DFT results

PAsO4 (Pnma, orthorhombic), free-standing 2D crystal, layer count 2; HSE06@PBE; calculated electronic band gap: 5.93 eV
AgCl(10-10) (P63mc, hexagonal), thickness t = 10.9 Å; rSCAN; calculated electronic band gap: 1.88 eV [observed: bulk AgCl (Fm-3m): band gap 3.0 eV]
alpha-Sr2CrO4; DFT (PBE); V/N: 13.2 A^3/atom [observed: Sr2CrO4 (Pna21): volume 14.80 Å³/atom (diffraction)]
ordered Zr0.2Ti0.8N (C2/m, monoclinic), point defect Pb_Ti (site 2 of 2), substitution level 1/12; DFT-LDA; mean density of states in a window of roughly ±0.4 eV centred on E_F: 0.391 states/eV per atom